- rhombohedral ZrIn2PbO6 (No. 155): MACE-MPA-0 (machine-learned potential) cell volume per atom 14.0 A^3/atom
- rhombohedral SnY2SrO6 (No. 155): DFT (PBE) cell volume per atom 15.6 A^3/atom
- monoclinic NbTa2HfN4 (No. 10): MACE-MPA-0 (machine-learned potential) cell volume per atom 11.1 A^3/atom
- MoReSe4 (P-6m2): rev-vdW-DF2 cell volume per atom 20.3 A^3/atom
- GeSi5N8 (Pm), +2% biaxial strain in the (001) plane: DFT (PBEsol) cell volume per atom 11.0 A^3/atom
- AgCuAuSn (F-43m): DFT (LDA) cell volume per atom 16.6 A^3/atom
- niccolite (nickel monoarsenide), at a pressure of 15 GPa: MACE-MPA-0 (machine-learned potential) cell volume per atom 13.3 A^3/atom [experiment: NiAs (P63/mmc) at ambient pressure: volume 14.07 Å³/atom (diffraction)]
- Ag3Sb (P63/mmc): PET-OMAD-S (machine-learned potential) cell volume per atom 20.3 A^3/atom [experiment: Ag3Sb (Pmm2): volume 18.69 Å³/atom (diffraction)]
- bcc elemental iron (No. 229), biaxially strained by +4.5% in the (111) plane: DFT (LDA) cell volume per atom 11.3 A^3/atom [experiment: unstrained Fe (Im-3m): volume 11.84 Å³/atom (diffraction)]
- BaSrTi2O6 (Fm-3m): PET-OMAD-S (machine-learned potential) cell volume per atom 12.2 A^3/atom
- Al2NP (P3m1): DFT (PBE) cell volume per atom 15.3 A^3/atom
- hexagonal Ni6MgSi6 (No. 191): DFT (PBE) cell volume per atom 12.2 A^3/atom
- Pb2SnSeTe2 (Cm), -2.25% biaxial strain in the (100) plane: DFT (PBEsol) cell volume per atom 30.3 A^3/atom
- monoclinic NiMo3Ti2 (No. 8), at a pressure of 6 GPa: MACE-MPA-0 (machine-learned potential) cell volume per atom 14.7 A^3/atom
- tetragonal ZnCd2O3 (No. 99): rev-vdW-DF2 cell volume per atom 12.9 A^3/atom
- wurtzite beryllium telluride: vdW-DF-cx cell volume per atom 22.4 A^3/atom
- orthorhombic SnSi2C3 (No. 44): DFT (PBEsol) cell volume per atom 11.9 A^3/atom
- trigonal BiInZnNi (No. 156), biaxially strained by +1.5% in the (0001) plane: DFT (LDA) cell volume per atom 19.6 A^3/atom
- orthorhombic Au3InO2 (No. 51): DFT (PBE) cell volume per atom 20.1 A^3/atom
- cubic CdHgTi2 (No. 225): DFT (PBE) cell volume per atom 18.9 A^3/atom
- trigonal HfCe2O6 (No. 164): PET-OMat-S (machine-learned potential) cell volume per atom 12.7 A^3/atom
- SrFe2As2 (I4/mmm): SevenNet-0 (machine-learned potential) cell volume per atom 18.4 A^3/atom [experiment: volume 19.04 Å³/atom (diffraction)]
- trigonal MgPbSeTe (No. 156), at a pressure of 4.5 GPa: CHGNet 0.3.0 (machine-learned potential) cell volume per atom 30.1 A^3/atom
- hexagonal Hg3Mg3As2P (No. 174): DFT (PBE) cell volume per atom 21.7 A^3/atom